{"compound": "V₂NF₃", "space_group": "P4/mmm", "method": "r2SCAN+U", "energy gain of the most stable altermagnetic configuration over the lowest non-altermagnetic one [meV per magnetic atom]": -3.7}
{"compound": "Mg₄SnO₅", "space_group": "Cmcm", "method": "r2SCAN+rVV10", "calculated band gap E_g [eV]": 2.20}
{"compound": "GeSeS₃", "space_group": "C2/c", "method": "r2SCAN+rVV10", "cell volume per atom [A^3/atom]": 25.3}
{"compound": "LiFe2Pd3Al6", "space_group": "C2/m", "method": "r2SCAN", "ΔH_f [eV per atom]": -0.58}
{"compound": "Ag₂Ge₂RuS₅", "space_group": "P1", "method": "r2SCAN+rVV10", "cell volume per atom [A^3/atom]": 19.6}
{"compound": "ordered Sc₀.₄Ga₀.₆N", "space_group": "Pmn2₁", "method": "r2SCAN", "ΔH_f [eV per atom]": -1.23}
{"compound": "ZrMnSn", "space_group": "Pnma", "method": "r2SCAN", "net magnetic moment μ [μB/atom]": 0.00}
{"compound": "LaMnN2", "space_group": "Pmmn", "method": "r2SCAN", "cell volume per atom [A^3/atom]": 13.4}
{"compound": "InAlSe2S", "space_group": "Cc", "method": "r2SCAN+rVV10", "cell volume per atom [A^3/atom]": 25.9}
{"compound": "Ho₂In₃", "space_group": "P4/m", "system": "(210)-oriented surface", "method": "r2SCAN", "WF [eV]": 3.71}
{"compound": "MnRu₇Si₈", "space_group": "R3", "system": "double counting: fixed, bands: pbesol, kelvin: 600", "method": "PBEsol+DMFT at 600 K with a fixed double counting, paramagnetic", "E_g (DMFT, paramagnetic) [eV]": 0.0, "long-time local moment from DMFT [μ_B]": 2.76, "DMFT local moment μ_loc (instantaneous) [μ_B]": 3.09}
{"compound": "Cu₄MoO₅", "space_group": "P4mm", "system": "spin-paired calculation", "method": "r2SCAN", "cell volume per atom [A^3/atom]": 15.6}
{"compound": "CuCo₂Se₃", "space_group": "P2/m", "method": "r2SCAN+rVV10", "ΔH_f [eV per atom]": -0.24}
{"compound": "GaNbO₂F₄", "space_group": "Pc", "system": "spin-paired calculation", "method": "r2SCAN+U+rVV10", "theoretical density [g/cm^3]": 4.43}
{"compound": "La₉Cr₂Ti₄N₁₈", "space_group": "C2/m", "method": "r2SCAN", "ΔH_f [eV per atom]": -1.53}
{"compound": "ScIn₃S₆", "space_group": "P2₁/m", "method": "r2SCAN+rVV10", "cell volume per atom [A^3/atom]": 22.9}
{"compound": "NaFeO₂", "space_group": "P4₁2₁2", "system": "(302)-oriented surface", "method": "r2SCAN", "remark": "may be polar", "surface energy σ [J/m²]": 1.08}
{"compound": "Ca₂ZrO₄", "space_group": "Pbam", "method": "r2SCAN", "net magnetic moment μ [μB/atom]": 0.00}
{"compound": "BaCa4Te5", "space_group": "I4/mmm", "method": "r2SCAN+rVV10", "cell volume per atom [A^3/atom]": 34.5}
{"compound": "CaCo₂Zn₃", "space_group": "P6/mmm", "method": "r2SCAN", "cell volume per atom [A^3/atom]": 16.0}
{"compound": "RuIrTaSe₆", "space_group": "Pmn2₁", "method": "PET-MAD, harmonic, on a structure that the potential relaxed and DFT didn't", "frequency of the softest zone-centre optic mode with a machine-learning interatomic potential (negative when imaginary) [cm⁻¹]": 9, "maximum phonon frequency at Γ from a machine-learned interatomic potential (no NAC) [cm⁻¹]": 315, "minimum phonon frequency over cell-doubling q-points with a machine-learned interatomic potential (negative values denote imaginary frequencies) [cm⁻¹]": 6, "most negative phonon frequency (MLIP, 0 if no imaginary modes) [cm⁻¹]": 0, "highest phonon wavenumber calculated with a machine-learning force field [cm⁻¹]": 315, "average vibrational frequency calculated with a machine-learned force field [cm⁻¹]": 160}
{"compound": "LaCuS₂", "space_group": "P3m1", "method": "r2SCAN", "cell volume per atom [A^3/atom]": 22.8, "experimental value": "LaCuS2 (P21/c): volume = 20.70 Å³/atom (diffraction)"}
{"compound": "Ba3Cu2Ga", "space_group": "Cmcm", "method": "r2SCAN", "cell volume per atom [A^3/atom]": 37.7}
{"compound": "AuInHfF₆", "space_group": "P1̄", "method": "r2SCAN", "cell volume per atom [A^3/atom]": 14.3}